compound  symmetry  case  method  remark  result  measured
hexagonal C1 Nb2 Si1  P6₃/mmc  -  PBEsol+DMFT  -  largest screened d-shell local moment in the paramagnetic phase 0.055 μB; largest equal-time local magnetic moment of any d shell 1.687 μB; quasiparticle mass enhancement 1/Z 1.059  -
La2NiSb  Pnma  (010) surface, 9.0 Å film  HSE06  -  calculated band gap 0.00 eV  -
trigonal Co8 Mo1 Ni1 Ta2  P3m1  neutral cobalt vacancy (V(Co)) (next to 6 Co, 2 Mo, 1 Ni and 3 Ta), supercell size: 36 atoms, reference: pure elements  PBEsol  -  formation energy 1.61 eV  -
monoclinic Ca1 Pb1 S3 Sn2 Te1  C2/m  -  HSE06  -  calculated band gap 0.17 eV  -
SnTiO3  P21/m  -  PBEsol  -  bulk modulus K 44 GPa  SnTiO3 (R-3): bulk modulus = 23 GPa (synchrotron powder diffraction in a diamond anvil cell to 19 GPa)
cubic ordered Ba₀.₇₅Ca₀.₂₅O  Pm3̄m  -  r2SCAN  -  heat of formation -2.74 eV atom⁻¹  -
cubic Fe1 Hf1 Mn1 Zr1  F4̄3m  neutral zirconium antisite on the hafnium site (Zr(Hf)), supercell size: 32 atoms, reference: pure elements  rMS-RPBEl  doubtful: it includes the strain energy of another functional's geometry  formation energy 0.26 eV  -
W2TiMoTe8  P-6m2  neutral Te vacancy (site 4 of 4), 36-atom cell  rev-vdW-DF2  -  density of states N(E) averaged over approximately E_F ± 0.4 eV 0.152 states/eV per atom  -
(112̄0) rhombohedral Co1 Cu3 Pt3 surface  R3m  thickness t = 4.0 Å  LDA  -  density of states N(E) averaged over approximately E_F ± 0.2 eV 1.479 states/eV per atom; degree of spin polarisation around E_F -31.37 %; highest spin moment of any atom 1.891 μB  -
Cu3Au-type PdCu₃  -  antimony dopant on a palladium site (Sb(Pd)), 1 in every 8 substituted  HSE06  -  density of states N(E) averaged over approximately E_F ± 0.4 eV 0.208 states/eV per atom  -
hexagonal Hf3 Pd3 Zn2  P6₃/mcm  copper dopant on a zinc site (Cu(Zn)), 1 in every 8 substituted  PBEsol  -  ΔE_sub 0.52 eV  -
monoclinic Al1 Co1 Ni1 Pt1  Cm  tin dopant on an aluminum site (Sn(Al)), 1 in every 9 substituted  r2SCAN+rVV10  doubtful: it includes the strain energy of another functional's geometry  ΔE_sub 1.74 eV  -
(112̄0) trigonal ordered Rb₀.₅K₀.₅ZnP surface  P3̄m1  thickness t = 8.1 Å  PBEsol  -  calculated smallest direct gap 1.389 eV  -
Sb3AsS6  -  neutral As vacancy in a sheet, 40-atom cell  HISS  -  calculated widest gap in the density of states around E_F 1.115 eV; highest spin moment of any atom 0.106 μB  -
orthorhombic B2 Ti1 W1  Pmc2₁  neutral titanium antisite on the tungsten site (Ti(W)), supercell size: 32 atoms, reference: pure elements  r2SCAN+SOC  -  formation energy -0.75 eV  -
(1 0 0) tetragonal As1 Sr2 surface  I4/mmm  thickness t = 4.8 Å  PBEsol  -  WF 2.24 eV  -
(1 1 0) monoclinic Cu1 Ga1 Pt4 surface  C2/m  thickness t = 10.8 Å  PBEsol  -  WF 4.98 eV  -
triclinic ordered Al₀.₅Ga₀.₅BiV₂O₈  P1  -  PET-MAD-S 1.6+D3(BJ) (machine-learned potential)  -  polycrystalline shear modulus in the Voigt-Reuss-Hill approximation 43.49 GPa; polycrystalline Young's modulus (Hill) 112.5 GPa; maximum zone-centre phonon frequency ω_max of the modelled cell 915.5 cm-1; alloy formation enthalpy from the P1̄ parent compounds GaBiV₂O₈ and AlBiV₂O₈ 0.540 meV/atom; ν_H 0.294; longitudinal acoustic velocity (polycrystalline average) 4.997 km s⁻¹  -
Ta11Mo5  Pm  neutral Mo-on-Ta antisite (site 2 of 8), 32-atom cell  PBEsol  -  density of states N(E) averaged over approximately E_F ± 0.4 eV 0.955 states/eV per atom  -
trigonal calcium metaniobate  P3̄1m  -  mBEEF  -  calculated band gap 4.06 eV  -
monoclinic Ag2 Al1  C2/c  -  r2SCAN+rVV10  -  density of states N(E) averaged over approximately E_F ± 0.2 eV 0.291 states/eV per atom  -
trigonal Al1 Ca1 Cu1  P31m  -  PBEsol  -  density of states N(E) averaged over approximately E_F ± 0.4 eV 0.543 states/eV per atom  -
Hf6ZnSn2  -  (10-10) film, about 13 Å thick (on the ordered crystal's own axes), with Pb for the outermost Sn  PBEsol  -  calculated band gap 0.00 eV  -
orthorhombic ordered Ge₀.₀₆₂₅Si₀.₉₃₇₅  Pmm2  neutral silicon vacancy (V(Si)) (site 10 of 11), 32-site supercell  PBEsol  -  mean outward displacement of first-shell atoms from the defect site -0.208 angstrom; largest host-atom relaxation distance 0.329 angstrom  -
Ca1 Ru1 Sn1  -  (100) thin film, thickness: approx. 9 Å, indexing: ordered cell, substitution: Sr for outermost Ca  rev-vdW-DF2  -  WF 3.46 eV  -
γ-titanium aluminide  -  magnesium dopant on an aluminum site (Mg(Al)), doped with 25% magnesium  HSE12s  -  density of states N(E) averaged over approximately E_F ± 0.4 eV 0.653 states/eV per atom  -
trigonal Au1 In6 Sr2  P3̄m1  silver dopant on an indium site (Ag(In)), 1 in every 36 substituted  PET-OMAD-S (machine-learned potential)  -  ΔE_sub 0.23 eV  -
monoclinic Cu5 O1 Se2  P2₁/m  iodine dopant on a selenium site (I(Se)), 1 in every 8 substituted  SG4  -  density of states N(E) averaged over approximately E_F ± 0.4 eV 0.345 states/eV per atom  -
SmNi2B2C  I4/mmm  (100) surface, 5.4 Å film  HSE06  -  magnetization M 0.97 Bohr magnetons per atom  -
gamma-indium monoselenide  R3m  2D sheet, 2-layer stack  PET-MAD-S 1.6+D3(BJ) (machine-learned potential)  -  cleavage energy 0.30 J m⁻²  -
(1 0 0) orthorhombic Cu1 O2 Rb1 surface  Cmcm  thickness t = 7.3 Å  r2SCAN  -  E_vac − E_CBM 3.26 eV  -
(112̄0) hexagonal As1 C2 Hf4 S1 surface  P6̄m2  thickness t = 5.0 Å  SevenNet-l3i5 (machine-learned potential)  -  surface energy 1.74 J m⁻²  -